ordered PbS$_{0.25}$Te$_{0.75}$ (R3m); r2SCAN50; theoretical smallest direct gap 2.755 eV
TaV2Ni6Zn3 (Cmmm); DFT-LDA; density of states within about 0.4 eV of the Fermi level 0.659 states/eV per atom
Re$_{3}$MoO$_{12}$ (Pmmm); r2SCAN meta-GGA (remark: doubtful: two programs disagree under PBEsol); energy of formation -1.8 eV/atom
TlAuCdS$_{2}$ (P2/c); HSE06 hybrid DFT; theoretical band gap 1.3 eV
Sn4AtI7 (Cm), on the lattice of Pb4AtI7; HSE12; theoretical band gap 2.5 eV
GeSi5 (P2/c); r2SCAN meta-GGA; theoretical smallest direct gap 0.708 eV
Pt$_{3}$PdSe$_{8}$ (R$\bar{3}$m); vdW-DF-cx; density of states within about 0.4 eV of the Fermi level 0.167 states/eV per atom
Sn4SSeTe2 (#123); SevenNet-l3i5 (machine-learned potential); elastic constant C44 11.47 GPa; Poisson's ratio (Hill average) 0.294; longitudinal speed of sound in a polycrystal 3.458 km/s; transverse speed of sound in a polycrystal 1.867 km/s; elastic Debye temperature 200.7 K
Sr$_{2}$MnNbO$_{6}$ (I4/m); MACE-MPA-0 (machine-learned potential); lowest optical phonon at the zone centre (negative if imaginary) 21.45 cm⁻¹
Mg$_{4}$LaAl$_{3}$ (P4/mmm), with the lattice vectors of Mg$_{4}$LaGa$_{3}$; DFT (PBEsol); theoretical band gap 0.0 eV
BeSn$_{2}$ZnTe$_{4}$ (C2/m); MACE-MPA-0 (machine-learned potential); lowest optical phonon at the zone centre (negative if imaginary) -183.7 cm⁻¹
MoZn (I4/mmm), +2% biaxial strain parallel to (100), zero out-of-plane strain; r2SCAN meta-GGA; density of states within about 0.2 eV of the Fermi level 0.348 states/eV per atom; energy relative to the unstrained cell 14.22 meV/atom; mean in-plane stress, positive in tension 7.265 GPa
Mo$_{4}$Ru$_{5}$Al (P4/mmm); OFR2; density of states within about 0.2 eV of the Fermi level 0.969 states/eV per atom
MnCu3Te4 (P-43m); r2SCAN meta-GGA (remark: doubtful); lowest optical phonon at the zone centre (negative if imaginary) 62.75 cm⁻¹
Sc$_{2}$Ag$_{2}$Cu$_{2}$InSn (P$\bar{4}$m2); DFT (PBEsol); energy of formation -0.3 eV/atom
Ca$_{8}$Te$_{3}$SeCl$_{8}$ (C2/m); HSE12s; theoretical band gap 2.4 eV
InAl$_{5}$As$_{5}$Sb (Cm), uniaxial strain ∥ [010]: +0.8%; DFT (PBEsol); volume 25 Å³/atom
W$_{4}$IrRhAl$_{6}$ (P$\bar{3}$m1); MS2; density of states within about 0.4 eV of the Fermi level 0.414 states/eV per atom
ZnSnSSe (P6$_{3}$mc), +0.5% isotropic strain within the (0001) plane; MS-PBEl; mean electron mass 0.45 m_e
Mg$_{2}$Hg$_{2}$S$_{3}$Se (Cmm2); GAM; theoretical band gap 1.0 eV
carbon bisulfide (P4$_{2}$/mnm); HSE06+D3 (remark: without LO-TO splitting); top optical phonon 1552 cm-1; vs expt.: CS2 (Cmce): highest zone-centre phonon = 1530 cm⁻¹ (ATR infrared)
BaCaMg$_{4}$As$_{4}$ (Cmme); HSE06 hybrid DFT; theoretical smallest direct gap 1.282 eV
Co$_{5}$Ni$_{3}$Pt$_{2}$ (Amm2), +6.75% shear, axes [010] and [001]; DFT (PBEsol); density of states within about 0.2 eV of the Fermi level 1.031 states/eV per atom; spin polarisation near the Fermi level -67.75 %; largest spin moment on one atom 1.815 μB; energy relative to the unstrained cell 18.00 meV/atom; shear stress 7.323 GPa
CsPbBr3 (P4/mbm); DD-RSH-CAM; theoretical smallest direct gap 3.212 eV
ordered In$_{0.5}$Ga$_{0.5}$As (P3m1), with the lattice vectors of InGaSb$_{2}$; vdW-DF2; lowest optical phonon at the zone centre (negative if imaginary) 45.31 cm⁻¹
hexagonal-diamond germanium (P6$_{3}$/mmc); HSE06 hybrid DFT; theoretical smallest direct gap 0.417 eV
TiCoNiZn (F$\bar{4}$3m); PET-OMat-S (machine-learned potential); energy of formation -0.4 eV/atom
TaMo (Fd$\bar{3}$m), with the lattice vectors of WMo; HSE06 hybrid DFT; density of states within about 0.2 eV of the Fermi level 0.594 states/eV per atom; shear modulus (Hill average) 76.99 GPa; Young's modulus (Hill average) 213.0 GPa; elastic constant C11 468.0 GPa; elastic constant C12 223.6 GPa; elastic constant C44 56.00 GPa
CoFe$_{8}$Pd$_{3}$ (P2/m); DFT (PBEsol); volume 12 Å³/atom
cassiterite (tin(IV) oxide), uniaxial strain ∥ [110]: +1.6%; TASK; theoretical smallest direct gap 2.660 eV; vs expt.: unstrained SnO2 (tetragonal, P42/mnm): band gap = 3.6 eV
SrMnIrAs$_{2}$ (F222); MS-B86bl; net moment 0.0 μB/atom
PbSiP$_{2}$ (P3m1); rev-vdW-DF2; volume 26 Å³/atom